With WC, we obtain for hexagonal NaGeN (#186) a calculated minimum vertical band gap of 1.843 eV.
With HSE06, we obtain for rhombohedral NaLiSn2F6 (#146) a calculated minimum vertical band gap of 5.128 eV, a hole eff. mass (directional harmonic avg.) of 2.629 m₀, an elastic tensor component C11 of 37.49 GPa, an elastic tensor component C12 of 23.43 GPa, an elastic tensor component C13 of 7.22 GPa and an elastic tensor component C33 of 23.19 GPa.
Calculations on trigonal NaLaHgBr6 (#149) (pressure: 1 GPa) with HSE06 yield a calculated minimum vertical band gap of 3.412 eV.
With r²SCAN, we obtain for TiFeTe (F-43m) a calculated minimum vertical band gap of 1.736 eV.
With RS-DDH, we obtain for tetragonal KMgBi (#129) (pressure: 8 GPa) a calculated minimum vertical band gap of 1.927 eV. Measurements on KMgBi (P4/nmm) at ambient pressure find a band gap of 0.02 eV (single crystal, 5.2 K, scanning tunnelling spectroscopy).
With LDA, we obtain for trigonal Zn3Be3Se5Te (#156) a calculated minimum vertical band gap of 1.540 eV.
Calculations on monoclinic SrMg3SnN4 (#8) (+2.25% biaxial strain parallel to (001), zero out-of-plane strain) with GW (G0W0@HSE06) yield a calculated minimum vertical band gap of 2.325 eV.
With PBEsol, we obtain for rutile SnO2 (P42/mnm) a calculated minimum vertical band gap of 0.918 eV. Experiment gives it a band gap of 3.6 eV (300 K, optical).
With HSE06, we obtain for AgInAt4 (I-4) (-0.8% biaxial strain in the (001) plane) a calculated minimum vertical band gap of 2.120 eV.
With HSE06, we obtain for orthorhombic In4AlP3Sb2 (#44) (pressure: 6 GPa) a calculated minimum vertical band gap of 1.055 eV.
Calculations on tetragonal ordered K2Te0.5Se0.5 (#123) with PBEsol yield a calculated minimum vertical band gap of 2.062 eV.
With GW (G0W0@HSE06), we obtain for chalcopyrite ZnGeAs2 (I-42d) (-3% uniaxial strain along [100], other dimensions held) a calculated minimum vertical band gap of 1.453 eV. In experiments on unstrained ZnGeAs2 (chalcopyrite, I-42d), the band gap is 1.15 eV (at Γ).
With r²SCAN, we obtain for triclinic Cu2InAlTe2Se2 (#1) a calculated minimum vertical band gap of 0.778 eV.
Calculations on tetragonal CsNaOsO4 (#82) (-1.5% biaxial strain parallel to (100), zero out-of-plane strain) with AM05 yield a calculated minimum vertical band gap of 1.191 eV.
With DD-r2SCANH, we obtain for trigonal ZrHf2SSe5 (#156) a calculated minimum vertical band gap of 1.775 eV.
With PBEsol, we obtain for Ge3TiO8 (Pmmm) (on the lattice of Ge3SiO8) a calculated minimum vertical band gap of 1.532 eV.
With GW (G0W0@r2SCAN), we obtain for NaAlAsH (P63mc) (+2% uniaxial strain along [11-20], other dimensions held) a calculated minimum vertical band gap of 3.686 eV.
With PBEsol, we obtain for rhombohedral CdAlSbSe (#160) a calculated minimum vertical band gap of 0.400 eV.
Calculations on tetragonal Cs2PbCl3I (#107) with HISS+SOC yield a calculated minimum vertical band gap of 2.626 eV.
Calculations on monoclinic SrAsPN4 (#9) with r2SCAN50+SOC yield a calculated minimum vertical band gap of 7.764 eV.
Calculations on trigonal HfZr2SiC4 (#156) ((11-20) biaxial strain, ε = +0.75%) with HSE06 yield a calculated minimum vertical band gap of 1.734 eV.
With SCAN0, we obtain for orthorhombic CsAg2Cl3 (#71) (at the lattice parameters of RbAg2Cl3) a calculated minimum vertical band gap of 4.654 eV.
With HSE06, we obtain for orthorhombic Sr2CdBi2 (#36) a calculated minimum vertical band gap of 0.456 eV.
With HSEsol, we obtain for rhombohedral InAl4N2P3 (#160) a calculated minimum vertical band gap of 0.537 eV.